DFT results

According to RPBE, L12 Zr₃Al has a total magnetic moment per atom of 0.00 μB/atom.
When LuFe2O4 (R-3m) is measured, the saturation moment per atom is 0.4143 μB (charge-ordered layered rhombohedral-derived, magnetisation). At the PBE0 level, LuFe₂O₄ (R3̄m) (remark: in its own antiferromagnetic order) shows a total magnetic moment per atom of 0.00 μB/atom.